Calculated properties

Q: What does r2SCAN give for InCu2BSe4 [I-4, No. 82]?
A: The density ρ is 5.733 g/cm^3, the mean NN distance is 2.241 angstrom, the a is 5.513 angstrom, the c lattice constant is 10.84 angstrom and the average In-site bond length (4 nearest neighbors) is 2.595 angstrom.

Q: What does r2SCAN give for ordered YSi0.75Ge0.25 [Cm, No. 8]?
A: The density ρ is 4.842 g/cm^3, the mean NN distance is 2.737 angstrom, the a is 8.576 angstrom, the lattice parameter b is 7.736 angstrom, the c lattice constant is 5.716 angstrom and the conventional unit-cell parameter β is 112.0 degrees.

Q: What does r2SCAN give for intermetallic Mg3Cd3Zn4Sn2 [I4/mmm, No. 139]?
A: The density ρ is 6.343 g/cm^3, the mean NN distance is 2.886 angstrom, the a is 4.313 angstrom, the c lattice constant is 25.59 angstrom, the average distance from Mg to its 8 nearest neighbors is 2.976 angstrom and the average distance from Cd to its 8 nearest neighbors is 2.919 angstrom.

Q: What does HSE06 give for Cs2CuAuBr6 [I4/mmm]?
A: The density ρ is 4.752 g/cm^3, the mean NN distance is 2.703 angstrom, the a is 7.793 angstrom and the c lattice constant is 11.57 angstrom.

Q: What does r²SCAN+D3(BJ) give for Cd2N2SeS5 [P1]?
A: The density ρ is 4.373 g/cm^3, the mean NN distance is 1.899 angstrom, the a is 5.835 angstrom, the lattice parameter b is 5.849 angstrom, the c lattice constant is 7.150 angstrom and the mean nearest-neighbor distance d_NN(Se) is 1.886 angstrom.

Q: What does r2SCAN give for Al4PAs2Sb [P-4m2, No. 115]?
A: The density ρ is 3.586 g/cm^3, the mean NN distance is 2.467 angstrom, the a is 4.070 angstrom, the c lattice constant is 11.48 angstrom and the average Al-site bond length (4 nearest neighbors) is 2.492 angstrom.

Q: What does HSE06 give for ordered Mg0.6Zn0.4Se [R-3m, No. 166]?
A: The density ρ is 5.008 g/cm^3, the mean NN distance is 2.695 angstrom, the a is 3.830 angstrom, the c lattice constant is 46.86 angstrom and the average Se-site bond length (6 nearest neighbors) is 2.708 angstrom.

Q: What does PBEsol give for the sodium silver hydride NaAgH3 [I4/mmm, No. 139]?
A: The density ρ is 4.319 g/cm^3, the mean NN distance is 2.008 angstrom, the a is 5.260 angstrom, the c lattice constant is 7.440 angstrom and the average Na-site bond length (12 nearest neighbors) is 2.630 angstrom.

Q: What does r2SCAN give for Hg4S2SeTe [P-4m2, No. 115]?
A: The density ρ is 7.641 g/cm^3, the mean NN distance is 2.631 angstrom, the a is 4.364 angstrom, the c lattice constant is 12.24 angstrom and the average Hg-site bond length (4 nearest neighbors) is 2.668 angstrom.

Q: What does r2SCAN give for ZrSi2O6 [P-31m, No. 162]?
A: The density ρ is 4.755 g/cm^3, the mean NN distance is 1.817 angstrom, the a is 4.646 angstrom, the c lattice constant is 4.547 angstrom and the average Si-site bond length (6 nearest neighbors) is 1.778 angstrom.

Q: What does r2SCAN give for ordered In0.25Ga0.75Sb [I-42m, No. 121]?
A: The density ρ is 5.550 g/cm^3, the mean NN distance is 2.677 angstrom, the a is 6.241 angstrom, the c lattice constant is 12.46 angstrom and the average distance from Ga to its 4 nearest neighbors is 2.666 angstrom.

Q: What does r2SCAN give for Ta [Pm-3n]?
A: The density ρ is 16.19 g/cm^3, the mean NN distance is 2.726 angstrom, the a is 5.295 angstrom and the d_avg (Ta site to first-shell neighbours) is 3.051 angstrom.
Measurements on Ta (Pm-3n) find a = 5.281 Å (A15 (beta-W type), 85 K, powder X-ray diffraction). Measurements on Ta (Im-3m) find a density of 16.6 g/cm³ (bulk).

Q: What does r2SCAN give for half-Heusler BiCoZr (under uniaxial strain of -1% in the [110] direction)?
A: The density ρ is 10.13 g/cm^3, the mean NN distance is 2.662 angstrom, the shortest Zr nearest-neighbour distance is 2.659 angstrom, the longest Zr bond length in the first coordination shell is 2.690 angstrom and the average strain perpendicular to the loading direction is 0.299 %.

Q: What does r2SCAN give for intermetallic CaPdAuZn [R3m, No. 160]?
A: The density ρ is 8.298 g/cm^3, the mean NN distance is 2.701 angstrom, the a is 4.429 angstrom, the c lattice constant is 14.45 angstrom and the average Au-site bond length (10 nearest neighbors) is 2.879 angstrom.

Task: estimate the r2SCAN result for Ba2AsCl [P4/mmm, No. 123].
Answer: density ρ 4.442 g/cm^3, mean NN distance 3.236 angstrom, a 4.716 angstrom, c lattice constant 6.472 angstrom and average Ba-site bond length (6 nearest neighbors) 3.302 angstrom

Q: What does r2SCAN give for the calcium iron cobalt silicide Ca2Fe3CoSi4 [C222, No. 21] (remark: doubtful)?
A: The density ρ is 4.471 g/cm^3, the mean NN distance is 2.456 angstrom, the a is 5.526 angstrom, the lattice parameter b is 10.19 angstrom, the c lattice constant is 5.524 angstrom and the average distance from Fe to its 4 nearest neighbors is 2.351 angstrom.

Q: What does r2SCAN give for Si [P-62m, No. 189]?
A: The density ρ is 3.339 g/cm^3, the mean NN distance is 2.602 angstrom, the a is 7.323 angstrom, the c lattice constant is 2.707 angstrom and the d_avg (Si site to first-shell neighbours) is 2.709 angstrom.
Experimentally, Si (diamond, Fd-3m) has a density of 2.329 g/cm³ (300 K).

Task: estimate the PBEsol result for Fr2AgAu5S4 [P-1].
Answer: density ρ 7.795 g/cm^3, mean NN distance 2.551 angstrom, a 6.039 angstrom, lattice parameter b 8.038 angstrom, c lattice constant 8.294 angstrom and average distance from Ag to its 2 nearest neighbors 2.374 angstrom

Q: What does r2SCAN give for the rubidium sodium magnesium antimonide RbNaMg2Sb2 [P4mm, No. 99]?
A: The density ρ is 3.450 g/cm^3, the mean NN distance is 3.114 angstrom, the a is 4.733 angstrom, the c lattice constant is 8.607 angstrom and the average Sb-site bond length (4 nearest neighbors) is 2.908 angstrom.

Task: estimate the r2SCAN result for intermetallic BaMgAg2In [I-4m2, No. 119].
Answer: density ρ 6.142 g/cm^3, mean NN distance 3.002 angstrom, a 4.604 angstrom, c lattice constant 12.56 angstrom and average In-site bond length (4 nearest neighbors) 2.862 angstrom

Q: What does PBEsol give for ordered K1.75Na0.25Se [P-43m, No. 215]?
A: The density ρ is 2.386 g/cm^3, the mean NN distance is 3.231 angstrom, the a is 7.526 angstrom, the average distance from Na to its 4 nearest neighbors is 3.174 angstrom and the average distance from K to its 4 nearest neighbors is 3.272 angstrom.

Q: What does r2SCAN give for Mg2Be2STe3 [P-4m2, No. 115]?
A: The density ρ is 3.951 g/cm^3, the mean NN distance is 2.501 angstrom, the a is 4.084 angstrom, the c lattice constant is 12.13 angstrom and the average Mg-site bond length (4 nearest neighbors) is 2.736 angstrom.

Q: What does PBEsol give for ScZrGa [I4mm]?
A: The density ρ is 5.734 g/cm^3, the mean NN distance is 2.907 angstrom, the a is 3.178 angstrom, the c lattice constant is 11.81 angstrom and the average Ga-site bond length (12 nearest neighbors) is 2.998 angstrom.

Task: estimate the r2SCAN result for the magnesium hafnium zirconium nitride Mg3HfZr2N6 [C2/m, No. 12].
Answer: density ρ 6.297 g/cm^3, mean NN distance 2.226 angstrom, a 5.547 angstrom, lattice parameter b 9.608 angstrom, c lattice constant 5.448 angstrom and conventional unit-cell parameter β 109.8 degrees